Computed values

With MACE-MPA-0 (machine-learned potential), we obtain for GeSiO4 (Cmmm) a bulk modulus B of 246 GPa.
With DFT-r2SCAN, we obtain for Mo4AlSe8 (F-43m) a total magnetic moment per atom of 0.1 μB per atom.
When RuO2 (P42/mnm) is measured, the Debye temperature is 569 K (single crystal, calorimetric, T^3 term of specific heat). Calculations on RuO2 (ruthenium dioxide) (Pa-3) with DFT-r2SCAN yield a VRH Poisson's ratio of 0.275, a speed of sound (longitudinal, polycrystalline) of 8.258 km/s, a speed of sound (shear waves, polycrystal) of 4.601 km/s and an elastic Debye temperature θ_D of 721.8 K.
With DFT-PBE, we obtain for HgPb2SnTe4 (Imm2) a calculated electronic band gap of 0.0 eV.
Calculations on Ru5Si3 (Pbam) (+2.4% uniaxial strain parallel to [001]) with DFT-PBE yield an average DOS within approximately ±0.4 eV of the Fermi level of 0.709 states/eV per atom.
Calculations on Cl2CrO2Ti (Pmm2) with rVV10 yield a total magnetic moment per atom of 0.7 μB per atom.
Calculations on Ni3AgInBi (P3m1) with PET-OMat-S (machine-learned potential) (remark: without LO-TO splitting) yield a maximum zone-center phonon frequency (no LO-TO splitting) of 187 cm^-1.
Calculations on CuMg3O4 (Pm-3m) ((001)-plane biaxial strain: +0.5%) with DFT-PBEsol yield a volume of 9 Å3/atom.
With AM05, we obtain for CuInGeSe4 (I-4) (-2% biaxial strain in the (001) plane) a calculated direct band gap of 0.630 eV.
Calculations on Al2InN6Sc3 (P-1) (P-1 site ordering, fraction of unlike pairs = 43%) with WC (remark: doubtful: it includes the strain energy of another functional's geometry) yield an E − E(Cm ordering) of -1.625 meV atom⁻¹.
Experimentally, unstrained ZnS (P63mc) has a volume of 19.81 Å³/atom (diffraction). With PBE+D3, we obtain for 2H-zinc sulfide ((0001)-plane biaxial strain: -2.4%) a volume of 19 Å3/atom.
Calculations on LaLuNbO8Ta (P2) ((010)-plane biaxial strain: -2%) with PBE0@PBE yield a calculated electronic band gap of 6.2 eV.
Calculations on CGePbSn (P3m1) with DFT-r2SCAN (remark: doubtful) yield an average DOS within approximately ±0.2 eV of the Fermi level of 0.211 states/eV per atom.
Calculations on In5PAs4 (I-4m2) (+4.5% biaxial strain in the (001) plane, other dimensions held) with PET-OMat-S+D3(BJ) (machine-learned potential) yield an E_strain of 38.89 meV atom⁻¹ and an avg. in-plane stress (+ = tension) of 4.447 GPa.
With DFT-PBE, we obtain for Bi4AsO4Br (C2/m) (-2% biaxial strain in the (001) plane) a longest Bi bond length in the first coordination shell of 2.413 Å and a strain component in the direction normal to (001) of 1.373 %.
With r2SCAN+D3(BJ), we obtain for As5Ga5InSb (P3m1) ((0001)-plane biaxial strain: +2.4%) a calculated electronic band gap of 0.0 eV.